Computed values

r²SCAN predicts that Ca2LaInSe3S [Pm] has a ρ of 4.494 g cm⁻³, a nearest-neighbor distance averaged over all atoms of 2.952 Å, a cell length a of 7.331 Å, a unit-cell edge length b of 4.272 Å, a cell length c of 7.505 Å and a β angle of the conventional unit cell of 108.6 °.
r2SCAN+D3(BJ) gives ZrTiNi4Te6 [Pm] a ρ of 6.879 g cm⁻³, a nearest-neighbor distance averaged over all atoms of 2.541 Å, a cell length a of 7.309 Å, a unit-cell edge length b of 3.845 Å, a cell length c of 10.15 Å and a β angle of the conventional unit cell of 105.4 °.
r²SCAN gives Ta4V2MnCo5 [Amm2] a ρ of 12.29 g cm⁻³, a nearest-neighbor distance averaged over all atoms of 2.494 Å, a cell length a of 7.701 Å, a unit-cell edge length b of 4.891 Å, a cell length c of 8.433 Å and an average distance from Mn to its 12 nearest neighbors of 2.637 Å.
r²SCAN predicts that Sc4Ru8Ga2AlIn [I4/mmm] has a ρ of 8.640 g cm⁻³, a nearest-neighbor distance averaged over all atoms of 2.678 Å, a cell length a of 6.248 Å, a cell length c of 12.50 Å, an average distance from Al to its 8 nearest neighbors of 2.653 Å and an average distance from In to its 8 nearest neighbors of 2.807 Å.
HSE06 gives RhAsSe [P213] a ρ of 8.175 g cm⁻³, a nearest-neighbor distance averaged over all atoms of 2.428 Å, a cell length a of 5.931 Å and an average distance from Se to its 4 nearest neighbors of 2.476 Å. In the lab, RhAsSe (pyrite type, Pa-3) shows a density of 8.16 g/cm³ (298 K, X-ray density).
HSE06 gives Rb3Li3ZnCd2S6 [F222] a ρ of 3.536 g cm⁻³, a nearest-neighbor distance averaged over all atoms of 2.673 Å, a cell length a of 5.852 Å, a unit-cell edge length b of 13.87 Å, a cell length c of 17.58 Å and an average distance from Cd to its 4 nearest neighbors of 2.551 Å.
r²SCAN gives FeAu5 [C2/m] a ρ of 17.02 g cm⁻³, a nearest-neighbor distance averaged over all atoms of 2.785 Å, a cell length a of 12.10 Å, a unit-cell edge length b of 2.899 Å, a cell length c of 5.967 Å and a β angle of the conventional unit cell of 104.0 °.
PBEsol predicts that CsPrCdSe3 [Cmcm] has a ρ of 5.400 g cm⁻³, a nearest-neighbor distance averaged over all atoms of 2.833 Å, a cell length a of 4.336 Å, a unit-cell edge length b of 15.77 Å, a cell length c of 11.21 Å and an average nearest-neighbor distance for selenium atoms of 2.622 Å. In the lab, it shows a density of 5.318 g/cm³ (orthorhombic, 153 K, calculated from X-ray cell) and a = 4.356, b = 15.747, c = 11.348 Å (153 K, diffraction, on the paper's own axes).
HSE06 predicts that MgCd3Zn2Te5S [Cm] has a ρ of 5.183 g cm⁻³, a nearest-neighbor distance averaged over all atoms of 2.644 Å, a cell length a of 23.07 Å, a unit-cell edge length b of 4.427 Å, a cell length c of 7.294 Å and a β angle of the conventional unit cell of 90.08 °.
PBEsol gives KNa2YCl6 [R-3] a ρ of 2.221 g cm⁻³, a nearest-neighbor distance averaged over all atoms of 2.697 Å, a cell length a of 7.307 Å, an average distance from K to its 6 nearest neighbors of 3.087 Å and an average distance from Na to its 6 nearest neighbors of 2.854 Å.
r²SCAN predicts that Hf2ZrO [C2] has a ρ of 11.13 g cm⁻³, a nearest-neighbor distance averaged over all atoms of 2.241 Å, a cell length a of 5.603 Å, a unit-cell edge length b of 9.650 Å, a cell length c of 5.123 Å and a β angle of the conventional unit cell of 90.57 °.
r²SCAN predicts that Sc6Te5 [C2/m] has a ρ of 5.298 g cm⁻³, a nearest-neighbor distance averaged over all atoms of 2.915 Å, a cell length a of 7.030 Å, a unit-cell edge length b of 12.20 Å, a cell length c of 7.066 Å and a β angle of the conventional unit cell of 110.2 °.
r²SCAN predicts that Ag2Ga2GeO6 [C2/m] has a ρ of 6.228 g cm⁻³, a nearest-neighbor distance averaged over all atoms of 1.955 Å, a cell length a of 5.088 Å, a unit-cell edge length b of 8.830 Å, a cell length c of 6.351 Å and a β angle of the conventional unit cell of 101.7 °.
HSE06 predicts that Ba8Pd4TeS3 [C2/m] has a ρ of 5.143 g cm⁻³, a nearest-neighbor distance averaged over all atoms of 3.242 Å, a cell length a of 13.12 Å, a unit-cell edge length b of 13.12 Å, a cell length c of 9.269 Å and a β angle of the conventional unit cell of 135.0 °.
r²SCAN predicts that NiPdPt2Sn2 [Pm] has a ρ of 13.08 g cm⁻³, a nearest-neighbor distance averaged over all atoms of 2.621 Å, an average distance from Pd to its 11 nearest neighbors of 2.894 Å and an average distance from Ni to its 11 nearest neighbors of 2.852 Å.
r²SCAN predicts that In2Cu2BiSb [P-4m2] has a ρ of 8.291 g cm⁻³, a nearest-neighbor distance averaged over all atoms of 2.799 Å, an average distance from Sb to its 4 nearest neighbors of 2.760 Å and an average distance from Bi to its 4 nearest neighbors of 2.877 Å.